Simulation summary

WSeTe (P63mc), sheet, 1 layer | PBE (remark: doubtful) | E$_{vac}$ − E$_{CBM}$: 3.76 eV
monoclinic InSe (C2/m), sheet, 3 layers | HSE06@PBE | E$_{vac}$ − E$_{CBM}$: 3.78 eV; vs observed: InSe (layered, R3m): electron affinity = 4.45 eV (few layers)
LuOBiS$_{2}$ (P4/nmm), 2D sheet, layer count 2 | PBE+D4 | E$_{vac}$ − E$_{CBM}$: 4.21 eV
ordered Sc$_{0.5}$In$_{0.5}$N, film with its surfaces parallel to the (11-20) planes, ~7 Å thick, outermost Sc replaced by Ga | PBE | E$_{vac}$ − E$_{CBM}$: 4.33 eV
gallium telluride, 2D sheet | PBE+D3(BJ) | E$_{vac}$ − E$_{CBM}$: 3.88 eV
ordered Ga$_{0.8}$Al$_{0.2}$As (Cm), (11-20) slab, d$_{slab}$ = 8.1 Å | PBEsol | E$_{vac}$ − E$_{CBM}$: 4.13 eV
In$_{2}$TlP$_{3}$ (P3m1), (11-20) slab, d$_{slab}$ = 6.3 Å | HSEsol | E$_{vac}$ − E$_{CBM}$: 4.39 eV
ZnS, (110) film, about 10 Å thick, with Se for the outermost S | LDA | E$_{vac}$ − E$_{CBM}$: 3.89 eV
CrSiTe3, neutral Cr-on-Si antisite in a sheet, 30-atom cell | HSEsol (remark: doubtful) | E$_{vac}$ − E$_{CBM}$: 4.96 eV
ordered In$_{0.75}$Ga$_{0.25}$Te (I-42m), (100) slab, d$_{slab}$ = 8.3 Å | r²SCAN | E$_{vac}$ − E$_{CBM}$: 4.59 eV
ilmenite-type ZnTiO3 (R-3), (10-11) surface, 8.4 Å film | r²SCAN | E$_{vac}$ − E$_{CBM}$: 3.83 eV
BN (F-43m), (110) surface, 6.4 Å film | HSEsol | E$_{vac}$ − E$_{CBM}$: 3.90 eV; vs observed: BN (cubic, F-43m): electron affinity = -0.3 eV
cadmium chloride (R-3m), 2D sheet, layer count 3 | rev-vdW-DF2 | E$_{vac}$ − E$_{CBM}$: 4.59 eV
MoSeTe (P3m1), sheet, 4 layers | HSE06@PBE (remark: doubtful) | E$_{vac}$ − E$_{CBM}$: 4.65 eV
ordered In$_{0.5}$Ga$_{0.5}$S, 2D sheet | PBEsol | E$_{vac}$ − E$_{CBM}$: 4.30 eV
GeSb2Te4 (R3m), sheet, 1 layer | LDA (remark: doubtful) | E$_{vac}$ − E$_{CBM}$: 4.45 eV